crystal & symmetry & case & lab value & theory & remark & formation energy [eV per atom] \\
\hline
orthorhombic Ca2PN3 & Cmce, orthorhombic & - & - & AM05 & doubtful: it includes the strain energy of another functional's geometry & -1.32 \\
Zr4AlAs & P4/mcc & - & - & PET-OMAD-S (machine-learned potential) & - & -0.65 \\
cubic PbNbF6 & Fm-3m, cubic & - & - & PET-MAD-S 1.6 (machine-learned potential) & - & -2.95 \\
La8Co3Pd & R-3m & - & - & MACE-MPA-0 (machine-learned potential) & - & -0.22 \\
Ta2CrS5Se & Cm & - & - & PET-OMat-S (machine-learned potential) & doubtful: it includes the strain energy of another functional's geometry & -0.87 \\
tetragonal Sr4Ca3 & I4/mmm, tetragonal & - & - & r²SCAN+SOC & doubtful: it includes the strain energy of another functional's geometry & 0.02 \\
Nb2SC MAX phase & - & - & - & AM05 & doubtful: it includes the strain energy of another functional's geometry & -0.93 \\
delta′-Ti2N & I41/amd & - & Ti2N (P42/mnm): formation enthalpy -1.373 eV/atom (handbook value quoted as experimental) & DFT (LDA) & doubtful: it includes the strain energy of another functional's geometry & -1.66 \\
monoclinic Cd3Hg4STe6 & Cm, monoclinic & - & - & DFT-r2SCAN & - & -0.35 \\
trigonal Sc2Ir3Ga & P-3m1, trigonal & - & - & DFT-HSE06 & doubtful: it includes the strain energy of another functional's geometry & -1.08 \\
ScZrZn2 & P4/mmm & - & - & BLYP & - & -0.33 \\
trigonal Zr2TaC2N & P3m1, trigonal & - & - & DFT-PBEsol & - & -1.13 \\
Ag7Au2Cu & Pm & - & - & PET-OMat-S (machine-learned potential) & - & -0.01 \\
Ga2O3 & Pbcn & - & Ga2O3 (β, monoclinic, C2/m): formation enthalpy -1089.1 kJ/mol, or -2.2576 eV/atom & SevenNet-l3i5 (machine-learned potential) & - & -1.76 \\
Hf2VTe6 & C2/m & sheet, 1 layer & - & PET-OMat-S (machine-learned potential) & doubtful: it includes the strain energy of another functional's geometry & -0.64 \\
NbIr2Rh & P4/mmm & - & - & OFR2 & doubtful: it includes the strain energy of another functional's geometry & -0.62 \\